How well do first-principles methods describe CaBe2Ge2 (P4/nmm)?

Lattice constant c: measured: 9.92 Å (CaBe2Ge2 type, X-ray diffraction) | calculated: DFT-PBE 9.891 Å; DFT-PBEsol 9.804 Å; DFT-r2SCAN 9.861 Å; DFT (LDA) 9.659 Å
Lattice constant a: measured: 4.02 Å (CaBe2Ge2 type, X-ray diffraction) | calculated: DFT-PBE 4.041 Å; DFT-r2SCAN 4.009 Å; DFT (LDA) 3.943 Å; DFT-PBEsol 3.997 Å
Density: measured: 4.21 g/cm³ (CaBe2Ge2 type, X-ray diffraction) | calculated: DFT-PBE 4.191 g/cm³; DFT-r2SCAN 4.261 g/cm³; DFT-PBEsol 4.312 g/cm³; DFT (LDA) 4.497 g/cm³
Volume: measured: 16.03 Å³/atom (diffraction) | calculated: PET-OMAD-S (machine-learned potential) 15.5 Å³/atom; PET-MAD-S 1.6 (machine-learned potential) 15.84 Å³/atom; MACE-MPA-0 (machine-learned potential) 16.11 Å³/atom; SevenNet-0 (machine-learned potential) 16.13 Å³/atom; DFT-PBEsol 15.66 Å³/atom; DFT-r2SCAN 15.85 Å³/atom; DFT (LDA) 15.01 Å³/atom; DFT-PBE 16.04 Å³/atom; WC 15.61 Å³/atom